Simulation summary

trigonal CsGeBiI6 (P312, no. 149) by DFT (PBEsol) -> ΔHf -0.85 eV per atom
tetragonal ZnHg2MgTe4 (P-4m2, no. 115), -0.5% uniaxial deformation along [001] by DFT (PBEsol) -> CBM effective mass 0.04 m_e
hexagonal PbFe2La (P63/mmc, no. 194) by hybrid DFT (HSE06) -> D(E) averaged from about 0.2 eV below to about 0.2 eV above EF 0.352 states/eV per atom, spin polarization around the Fermi energy -32.17 %, maximum local spin moment 2.836 Bohr magnetons
Mn2NiAl3 (P4/mmm) by DFT (PBEsol) -> ΔHf -0.39 eV per atom
hexagonal Ba3As2Sb (P-62m, no. 189), ε_biax = -2.4% in the (10-10) plane by hybrid DFT (HSE06) -> calculated energy gap 0.80 eV
cubic Ta2PbKO6 (Fm-3m, no. 225), -1% uniaxial deformation along [110] by SevenNet-0 (machine-learned potential) -> strain energy Es 0.793 meV/atom, uniaxial stress (+ tensile, − compressive) -1.884 GPa
rhombohedral dibismuth tritelluride (R-3m, no. 166), uniaxially strained by +2.4% along [0001], zero transverse strain by DFT (r2SCAN) -> mh* (harmonic average over directions) 0.279 m_e; vs experiment: unstrained Bi2Te3 (R-3m): hole mass 0.2 m_e (300 K)
21H-SiC (P3m1), +1.5% biaxial strain in the (0001) plane by DFT (PBEsol) -> cell volume per atom 10.6 Å³/atom; vs experiment: unstrained SiC (R3m): volume 10.36 Å³/atom (diffraction)
orthorhombic GaAl5P5As (Pmm2, no. 25), +6.75% shear deformation between [001] and [010] by GLLB-SC -> mh* (harmonic average over directions) 0.365 m_e
rhombohedral Mn3WTe8 (R-3m, no. 166) by BEEF-vdW (remark: doubtful: it includes the strain energy of another functional's geometry) -> ΔHf -0.09 eV per atom
Cs2PdHgBr6 (I4/mmm), -2% uniaxial strain along [100] by DD-PBE0 -> calculated energy gap 2.48 eV
Na2Hg2CaBi2 (R-3m), +1% biaxial strain in the (0001) plane by TM -> D(E) averaged from about 0.2 eV below to about 0.2 eV above EF 0.349 states/eV per atom